First-principles data

Ti₇Cu intermetallic (I4/mmm) by PET-OMat-S (machine-learned potential) => atomic volume 16.5 A^3/atom
Sn₂Pt₂S₆TeSe (P1) by r2SCAN+D3(BJ) => atomic volume 22.2 A^3/atom
copper telluride (Cu₂Te) (Cmcm), -2% biaxial strain in the (010) plane by r2SCAN+D4+SOC => atomic volume 19.1 A^3/atom
molybdenum nitride (MoN) (P6₃/mmc), +2.4% uniaxial strain along [1-100] by PET-OMat-S (machine-learned potential) => atomic volume 10.2 A^3/atom [observed: unstrained MoN (P63mc): volume = 10.01 Å³/atom (diffraction)]
scandium niobium antimonide (Sc₂NbSb) (P4/mmm) by PET-OMat-S (machine-learned potential) => atomic volume 21.3 A^3/atom
CaBiTe₂Br (C2/m) by MACE-MPA-0 (machine-learned potential) => atomic volume 38.5 A^3/atom
Nb5Mn (P4/mmm), -1% uniaxial strain along [100] by DFT-PBEsol => atomic volume 16.2 A^3/atom
Mn2Pt3Au3 (Pmmm) by DFT-PBEsol => atomic volume 15.4 A^3/atom
TiSnS₂Se₂ (P3̄m1) by r2SCAN+rVV10 => atomic volume 22.7 A^3/atom
Nb₃Co₈Zn intermetallic (P3m1) by DFT-HSE06 (remark: doubtful) => atomic volume 13.3 A^3/atom
cadmium mercury zinc sulfide (Cd₂HgZnS₄) (Pm), +1.5% biaxial strain in the (001) plane by Stillinger-Weber (force field) => atomic volume 24.0 A^3/atom
Hf₂ZrGeO₈ (Pm) by DFT-PBEsol => atomic volume 19.2 A^3/atom